Calculated properties

Formula  Space group  Case  Functional  Remark  Result  lab value
CaPd6In6  C2/m  neutral Pd vacancy (site 1 of 2), 26-atom cell, from the pure elements  WC  doubtful: it includes the strain energy of another functional's geometry  energy of formation 1.59 eV  -
trigonal SrZn2F6 (11-20) surface  P-31m  5.3 Å thick layer  HSE06 hybrid DFT  -  mean nearest-neighbour (NN) spacing 1.994 Å; distance between the top and bottom atomic planes of the slab 4.249 Å; smallest interatomic separation 1.868 Å  -
H2P2ZrO6  P-3  sheet, 2 layers  r2SCAN meta-GGA  -  electron effective mass m* 1.01 m0  -
triclinic SbBrCl3  P1  neutral antisite chlorine on the bromine sublattice (Cl_Br) (site 1 of 2), 30-atom cell, chemical potentials of the pure elements  r2SCAN+D4  -  energy of formation -0.26 eV  -
rhombohedral Ti4TaV3C4  R3m  -  DFT (PBEsol)  -  density of states N(E) averaged over approximately EF ± 0.4 eV 0.811 states/eV per atom  -
tetragonal Cs2NaFeCl6  I4/mmm  -  mTASK  -  largest on-site spin moment 4.202 Bohr magnetons  Cs2NaFeCl6 (Fm-3m): ordered moment 3.4 μB (for Fe, 1.5 K, neutron powder diffraction)
rhombohedral Ca4N2BrI  R-3m  -  PET-MAD-S 1.6 (machine-learned potential)  -  c44 33.18 GPa; Poisson's ratio νH in the Hill approximation 0.214; speed of sound (longitudinal, polycrystalline) 5.317 km/s; polycrystalline transverse sound velocity 3.207 km/s; Debye temperature from elastic constants 379.2 K  -
tetragonal TaCu2Al  P4mm  -  OFR2  -  density of states N(E) averaged over approximately EF ± 0.4 eV 0.379 states/eV per atom  -
tetragonal PtAg5  P4/mmm  -  r2SCAN meta-GGA  -  heat of formation -0.01 eV/atom  -
rhombohedral Al4B3P3As4  R3m  neutral antisite phosphorus on the arsenic sublattice (P_As) (site 4 of 4), 56-atom cell, chemical potentials of the pure elements  PET-OMat-S+D3(BJ) (machine-learned potential)  -  energy of formation -0.75 eV  -
orthorhombic Ca3FeN3 (001) surface  Cmcm  5.0 Å thick layer  PBEsol+SOC  -  vacuum work function 2.74 eV  -
tetragonal Mg5Pt3 (101) surface  I4/mcm  11.7 Å thick layer  r2SCAN+SOC  -  vacuum work function 3.69 eV  -
CaSb2F12  -  neutral fluorine vacancy (V_F) (site 5 of 6) in a sheet, 30-site supercell  DFT (PBEsol)  doubtful  electron affinity 6.96 eV  -
ScRhAu2  I4/mmm  Hf substituting for Sc, 1 in 9  HSE06 hybrid DFT  -  density of states N(E) averaged over approximately EF ± 0.4 eV 0.263 states/eV per atom  -
rhombohedral PtPdAgB (11-20) surface  R3m  4.6 Å thick layer  r2SCAN meta-GGA  -  density of states N(E) averaged over approximately EF ± 0.2 eV 0.399 states/eV per atom  -
YPtAl  Pnma  (010) surface, 4.4 Å film  r2SCAN meta-GGA  -  mean nearest-neighbour (NN) spacing 2.601 Å; distance between the top and bottom atomic planes of the slab 2.415 Å; smallest interatomic separation 2.489 Å  -
tetragonal Sr2Pt4NiGa3  P-4m2  neutral gallium vacancy (V_Ga) (5-fold site), 30-site supercell  r2SCAN meta-GGA  -  density of states N(E) averaged over approximately EF ± 0.4 eV 0.504 states/eV per atom  -
L12 YPd3  Pm-3m  (111) surface, 4.7 Å film  DFT-LDA  doubtful: it includes the strain energy of another functional's geometry  surface formation energy 1.69 J/m2  -
monoclinic La7RuPt4  Cm  neutral antisite platinum on the lanthanum sublattice (Pt_La) (site 6 of 7), 36-atom cell, chemical potentials of the pure elements  HSE06 hybrid DFT  doubtful: it includes the strain energy of another functional's geometry  energy of formation 1.26 eV  -
tetragonal Pd4Au5 (100) surface  I4/mmm  12.8 Å thick layer  HSE03  -  vacuum work function 4.96 eV  -
MgZrPd2  P4/mmm  (110) surface, 4.5 Å film  HSE06 hybrid DFT  -  density of states N(E) averaged over approximately EF ± 0.2 eV 0.426 states/eV per atom  -
rhombohedral KTlCl2 (11-20) surface  R3m  10.8 Å thick layer  mBEEF  -  computed min. direct gap 4.265 eV  -
rhombohedral BaPdNiGa (11-20) surface  R3m  6.4 Å thick layer  HSE06 hybrid DFT  -  density of states N(E) averaged over approximately EF ± 0.2 eV 0.398 states/eV per atom  -
Ru3Ga2Al  -  thin film exposing the (010) face, roughly 13 Å in thickness, a {110} face of the cubic parent, outermost gallium substituted with indium  BLYP  -  density of states N(E) averaged over approximately EF ± 0.2 eV 0.974 states/eV per atom  -